We ran DFT-PBEsol on Mg3Al2O6 (magnesium aluminum oxide) (R3m, No. 160) (P = 4 GPa) and found that its cell volume per atom is 10.3 A^3/atom.

We ran DFT-PBEsol on Ti3IrSi4 (titanium iridium silicide) (Pm, No. 6) and found that its cell volume per atom is 14.1 A^3/atom.

When MoTaN2 (molybdenum tantalum nitride) (P-6m2, No. 187) is calculated with DFT (LDA), the ΔHf is -0.97 eV per atom.

When TiW3CN3 (P3m1, No. 156) is calculated with DFT (LDA), the density of states within about 0.2 eV of the Fermi energy is 0.458 states/eV per atom.

When ordered Si0.5Ge0.5 (P1, No. 1) is calculated with AM05, the cell volume per atom is 19.4 A^3/atom.

We ran DFT (LDA) on zinc-blende Si0.5Sn0.5 and found that its bulk elastic modulus is 64 GPa.

When Ga2AlP3 (gallium aluminum phosphide) (P3m1, No. 156) (under biaxial strain of +2% in the (0001) plane, other dimensions fixed) is calculated with GFN1-xTB (tight binding), the elastic strain energy is 8.873 meV per atom and the avg. in-plane stress (+ = tension) is 3.077 GPa.

When ordered In0.5Ga0.5N (P3m1, No. 156) ([0001], [1-100] shear strain component = +2.4%) is calculated with DFT-PBEsol, the mean nearest-neighbour (NN) spacing is 1.992 Å, the shortest N–neighbor distance in the first coordination shell is 1.923 Å and the maximum first-shell bond length around nitrogen is 2.171 Å.

We ran DFT (LDA) on AgF (Pm-3m) (+2% biaxial strain in the (001) plane, other dimensions held) (remark: doubtful) and found that its density of states within about 0.2 eV of the Fermi energy is 0.147 states/eV per atom.

We ran LAK on ordered PbSn0.5Ge0.5 (P-4m2, No. 115) and found that its density of states within about 0.2 eV of the Fermi energy is 0.207 states/eV per atom and its ⟨vF⟩ is 6.355 10⁵ m/s.

We ran DFT (LDA) on Mo2S3Te (P-6m2) (P3m1 order with 12% unlike pairs) and found that its cell volume per atom is 18.7 A^3/atom.

When wurtzite MgTe (P63mc) (+1% uniaxial strain along [1-100]) is calculated with DFT-PBEsol, the total (electronic + ionic) dielectric constant is 8.0. Experiment gives unstrained MgTe (β, wurtzite, P63mc) a static permittivity of 6.1.

When Ta3W2C5 (tantalum tungsten carbide) (I4/mmm, No. 139) (P = 6 GPa) is calculated with DFT-r2SCAN, the cell volume per atom is 10.7 A^3/atom.

We ran EAM (force field) on L12 Fe3Pd and found that its longitudinal wave velocity of the polycrystalline aggregate is 4.748 km/s, its shear sound speed (polycrystalline) is 2.267 km/s and its ΘD (elastic) is 325.5 K.

When SiC2 (P-3m1, No. 164) (under biaxial strain of +1% in the (0001) plane) is calculated with DFT-PBEsol (remark: without LO-TO splitting), the highest phonon wavenumber at q = 0 (without LO–TO splitting) is 1171 cm^-1.

We ran DFT-PBEsol on WTeMoO9 (P-3m1, No. 164) (P-3m1 ordered phase, 100% dissimilar pairs) and found that its volumetric mass density is 5.646 g/cc, its mean nearest-neighbour (NN) spacing is 1.887 Å, its a is 5.349 Å and its c-axis length is 13.09 Å.

We ran MACE-MPA-0+D3(BJ) (machine-learned potential) on ordered W0.5Mo0.5S1.75Se0.25 (P3m1, No. 156) and found that its elastic stiffness coefficient c44 is 11.72 GPa and its Hill-averaged Poisson ratio is 0.255.

When anatase-type ZrO2 (I41/amd) (+0.5% uniaxial strain along [001]) is calculated with rigid-ion Morse (force field), the elastic strain energy is 0.200 meV per atom and the applied uniaxial stress (σ > 0 for tension) is 0.902 GPa.

We ran DFT-PBEsol on TiTaSi4 (titanium tantalum silicide) (F222, No. 22) (uniaxially strained by +1.5% along [100]) and found that its cell volume per atom is 14.2 A^3/atom.

When OsSi (osmium silicide) (P63/mmc, No. 194) (starting from the wurtzite structure) is calculated with DFT-PBEsol, the volumetric mass density is 10.54 g/cc, the mean nearest-neighbour (NN) spacing is 2.347 Å, the a is 4.065 Å, the c-axis length is 4.807 Å and the shortest interatomic distance involving Os is 2.347 Å. In experiments on OsSi (FeSi type, P213), the density is 13.71 g/cm³.

We ran TPSS on NbNBr (Pmn21, No. 31) and found that its density of states within about 0.2 eV of the Fermi energy is 0.436 states/eV per atom.

When TiNiCu (I4mm) (+1% uniaxial strain along [110]) is calculated with DFT (LDA), the a is 3.077 Å, the c-axis length is 7.694 Å, the volumetric mass density is 7.756 g/cc, the mean nearest-neighbour (NN) spacing is 2.489 Å, the shortest Cu–neighbor distance in the first coordination shell is 2.503 Å and the maximum first-shell bond length around copper is 2.567 Å.

We ran DFT-PBE on cubic perovskite BaFeO3 (under biaxial strain of -1% in the (001) plane) and found that its cell volume per atom is 12.3 A^3/atom. Experimentally, unstrained BaFeO3 (R3m) has a volume of 13.08 Å³/atom (293 K, diffraction).

When Ga4TeSe2S (P3m1) is calculated with SevenNet-l3i5+D3(BJ) (machine-learned potential), the elastic stiffness coefficient c44 is 5.34 GPa and the Hill-averaged Poisson ratio is 0.331.